HSE06 run on ilmenite-type LiAsO₃ finished: theoretical band gap = 5.8 eV
HSE06 run on β-Mo₃Gd₂O₁₂ in P-42₁m finished: theoretical least direct gap = 5.10 eV, theoretical band gap with spin-orbit coupling = 5.08 eV
r2SCAN+rVV10 run on tetragonal Bi₃Ba₇O₂ in I4/mmm finished: resistivity times mean free path = 52.5 10⁻¹⁶ Ω m², resistivity times mean free path, along the best axis = 40.6 10⁻¹⁶ Ω m², resistivity times mean free path, along the worst axis = 126.5 10⁻¹⁶ Ω m², spin polarisation of the current, negative for the minority spin = 0.00 %
r²SCAN run on cubic Pt₃Ac in Pm-3m finished: theoretical band gap = 0.0 eV
GGA-PBEsol run on Heusler MnNi₂Sb in Fm-3m finished: volume = 13 Å³/atom [lab value: volume 13.50 Å³/atom (diffraction)]
r²SCAN run on tetragonal Al₂CS in I-42d finished: lattice thermal conductivity in its best direction at 300 K by the Boltzmann equation in r2SCAN = 69.46 W/(m K)
r²SCAN run on hexagonal Sn₃Hf₅ in P6₃/mcm finished: bulk modulus = 121 GPa
r²SCAN run on orthorhombic CuGeON in Pmc2₁ finished: magnetic moment = 0.0 μB/atom
Boltzmann equation in r2SCAN+rVV10 run on orthorhombic AlZnSbTe in Pmn2₁, temperature: 300 finished: mean lattice thermal conductivity at 300 K by the Boltzmann equation in r2SCAN = 15.40 W/(m K), lattice thermal conductivity in its worst direction at 300 K by the Boltzmann equation in r2SCAN = 14.79 W/(m K), ratio of the best direction's lattice thermal conductivity to the worst's at 300 K by the Boltzmann equation in r2SCAN = 1.10, mean width of the phonons, as a share of their frequency, at 300 K by the Boltzmann equation in r2SCAN = 0.71 %, share of the lattice thermal conductivity that is tunnelling between modes at 300 K by the Boltzmann equation in r2SCAN = 0.29 %
r2SCANh run on Rb2Ge2S5 in C2/c finished: theoretical band gap = 3.6 eV
DD-RSH-CAM with spin-orbit coupling run on tetragonal ordered Cd₀.₇₅Zn₀.₂₅S in I-42m finished: theoretical excess of the least direct gap over the band gap by DD-RSH-CAM = 0.00 eV
GGA-PBEsol run on perovskite LuLaO₃, temperature: 300 finished: lattice thermal conductivity in its best direction at 300 K by the Boltzmann equation in PBEsol = 2.16 W/(m K), mean lattice thermal conductivity with one isotope of each element at 300 K by the Boltzmann equation in PBEsol = 2.14 W/(m K), share of the heat-carrying phonons' scattering that is by four-phonon collisions at 300 K by the Boltzmann equation in PBEsol = 24.0 %, free path beyond which half of the heat is carried at 300 K by the Boltzmann equation in PBEsol = 24.2 nm, lattice thermal conductivity along a at 300 K by the Boltzmann equation in PBEsol = 2.10 W/(m K), lattice thermal conductivity along b at 300 K by the Boltzmann equation in PBEsol = 2.16 W/(m K)